BiSbS₂I₂ (Pmn2₁) was studied in r²SCAN (remark: without LO-TO splitting), where its top optical phonon equals 327 cm⁻¹.

In₂Ba₃O₅F₂ (I4/mmm) was studied in HSE06 (remark: without LO-TO splitting), where its top optical phonon equals 689 cm⁻¹.

AgLaPbCl₆ (P3) was studied in r2SCAN+rVV10 (remark: without LO-TO splitting), where its top optical phonon equals 242 cm⁻¹.

Experiment gives ZnS (F-43m) a highest zone-centre phonon of 277 cm⁻¹ (Raman scattering at room temperature). Within r²SCAN, ZnS (P3m1) (remark: without LO-TO splitting) is found to have a top optical phonon of 343 cm⁻¹.